Crystal	Symmetry	Case	observed	Theory	Remark	Result
ScNi	Pm-3m, cubic	-	a = 3.171 Å (polycrystal, X-ray diffraction)	optB88-vdW	-	length of lattice vector a 3.150 angstrom
cadmium selenochromite spinel	-	-	-	optB88-vdW	-	Cr spin magnetic moment m_s 2.87 μ_B
K4Ge(P2S6)2	C2/c, monoclinic	-	-	HSE06+D3	-	computed minimum direct band gap 3.20 eV
Pb3Bi(PO4)3	Cc, monoclinic	-	-	revTPSS	-	computed minimum direct band gap 3.92 eV
orthorhombic chromium monoboride	-	-	a = 2.972, b = 7.865, c = 2.93 Å (powder, X-ray diffraction, on the paper's own axes)	LDA	-	length of lattice vector a 2.869 angstrom; lattice parameter b 7.717 angstrom; c-axis length 2.871 angstrom
Cu3SbSe4	I-42m, tetragonal	-	a = 5.654 Å	LDA	-	length of lattice vector a 5.568 angstrom; c-axis length 11.052 angstrom
Mn7SiO12	I41/acd	-	-	HSEsol	-	bulk elastic modulus 204 GPa
KAsSe2	Cc, monoclinic	at the r2SCAN+rVV10 geometry	-	G0W0 and the Bethe-Salpeter equation, for the lowest exciton, which may be dark or indirect	estimated for the indirect exciton, with the direct one at 2.55 eV	computed opt. band gap 2.46 eV
K2EuSiSe5	P2_1/c, monoclinic	-	-	r2SCAN+D4	-	formation energy per atom -1.27 eV per atom
C16 Zr2Ni	-	-	C33 = 144.8 GPa (single crystal, 293 K), C44 = 23.99 GPa (single crystal, 293 K), C66 = 9.66 GPa (single crystal, 293 K)	rev-vdW-DF2	-	elastic constant C33 167 GPa; elastic constant C44 25.7 GPa; elastic constant C66 8.3 GPa
antifluorite dimagnesium silicide	-	-	Debye temperature = 398 K	HSE06	-	Debye temperature (Θ_D) 591 K
orthorhombic zinc silicon nitride	-	-	-	HSE06	-	computed minimum direct band gap 5.18 eV
CsLaP4O12	P2_1, monoclinic	-	-	MS2	-	length of lattice vector a 7.247 angstrom; lattice parameter b 9.332 angstrom; c-axis length 8.865 angstrom; β 99.49 deg
monticellite (CaMgSiO4)	Pnma	-	shear modulus = 55.2 GPa (monticellite (olivine), single crystal, 298 K, isotropic average)	RPBE	-	orientation-averaged shear modulus G 50.5 GPa; tensile modulus (isotropic) 127 GPa; polycrystalline Poisson's ratio ν 0.263; elastic constant C11 132 GPa; elastic constant C12 62.9 GPa; elastic constant C13 46.8 GPa
Re4Si7	Cm	-	-	HSEsol	-	formation energy per atom -0.58 eV per atom
Ca(OH)2	P-3m1	on the r2SCAN+rVV10 structure	cohesive energy = 2097.9 kJ/mol, or 4.3487 eV per atom (298 K, standard enthalpy of atomisation)	diffusion Monte Carlo	-	cohesive energy per atom 4.47 eV per atom
dimercury dichloride	I4/mmm, tetragonal	-	-	HSEsol	-	highest Γ-point phonon frequency including LO-TO splitting 297 cm^-1
wurtzite-stannite Li2CdGeS4	-	-	a = 7.737, b = 6.85, c = 6.369 Å (single crystal, 295 K, single-crystal X-ray diffraction, on the paper's own axes)	SCAN	-	length of lattice vector a 7.755 angstrom; lattice parameter b 6.833 angstrom; c-axis length 6.394 angstrom
B20 iron monosilicide	-	-	-	HSEsol	-	Fe spin magnetic moment m_s 1.88 μ_B
strontium aluminum niobate	Fm-3m, cubic	-	a = 7.786 Å (experimental cell edge)	HSE06+D3	-	length of lattice vector a 7.705 angstrom
C15 HfMo2	-	-	formation enthalpy = -19.2 kJ/mol (powder, high-temperature direct synthesis calorimetry)	vdW-DF-cx	-	formation energy per atom -0.15 eV per atom
rock-salt CaTe	Fm-3m	-	volume = 31.93 Å³/atom (diffraction)	AM05	-	volume 31.6 Å³/atom
KTaO3	Pm-3m	-	highest zone-centre phonon = 838 cm⁻¹ (cubic perovskite, 232 K, infrared reflectance)	LAK	without LO-TO splitting	ω_max(Γ) 527 cm^-1
TlCr5Se8	C2/m, monoclinic	-	a = 18.699, b = 3.594, c = 8.942 Å (diffraction, on the paper's own axes)	OFR2	-	length of lattice vector a 18.369 angstrom; lattice parameter b 3.610 angstrom; c-axis length 8.835 angstrom; β 104.31 deg
rock-salt barium monoselenide	Fm-3m, cubic	-	refractive index = 2.268 (cubic, at 589 nm, 298 K)	LDA	of the electrons alone, at long wavelengths	n 2.37; birefringence magnitude 0.000
europium titanium oxide	Pm-3m, cubic	-	-	rVV10	-	formation energy per atom -3.38 eV per atom
K2NiF4-type distrontium titanate	-	-	a = 3.886, c = 12.592 Å (tetragonal layered perovskite, reference powder diffraction card, X-ray diffraction)	vdW-DF2	-	length of lattice vector a 3.967 angstrom; c-axis length 12.874 angstrom
europium hexaboride	Pm-3m, cubic	-	saturation moment per atom = 1 μB (cubic hexaboride)	r2SCAN0	-	net magnetization 1.00 μB per atom
CaSi2B2O8	Pnma, orthorhombic	-	refractive index = 1.633 (danburite, at 589 nm), size of the birefringence = 0.006 (danburite, single crystal, at 589 nm)	r2SCAN+D3	of the electrons alone, at long wavelengths	n 1.65; birefringence magnitude 0.00442
Cs3Nb2AsSe11	Cc, monoclinic	at the r2SCAN+rVV10 geometry	-	r2SCAN0	-	computed VBM–CBM gap 2.75 eV
Ni2TiSn	Fm-3m	-	-	PBE	-	net magnetization 0.00 μB per atom
Th3N4	R-3m	-	-	r2SCAN	-	computed minimum direct band gap 2.21 eV